{"compound": "orthorhombic ordered W0.25Mo0.75S2", "space_group": "#25", "system": "+2% (010) biaxial strain", "method": "r2SCAN+D3(BJ)", "a-axis length [Å]": 3.233, "b-axis length [Å]": 12.25, "c lattice constant [Å]": 5.598, "theoretical density [g/cc]": 5.455, "average nearest-neighbor distance [Å]": 2.414, "shortest W–neighbor distance in the first coordination shell [Å]": 2.409}
{"compound": "M'-TaYO4", "space_group": "#13", "system": "at 7.5 gigapascals", "method": "DFT-PBE", "a-axis length [Å]": 5.093, "b-axis length [Å]": 5.383, "c lattice constant [Å]": 5.277, "theoretical density [g/cc]": 7.713, "average nearest-neighbor distance [Å]": 1.977, "shortest Y–neighbor distance in the first coordination shell [Å]": 2.277, "lab value": "TaYO4 (M' monoclinic, P2/c): density 7.55 g/cm³ (lightly doped phosphor); TaYO4 (P2/c): a = 5.11, c = 5.292 Å (XRD, on the paper's own axes)"}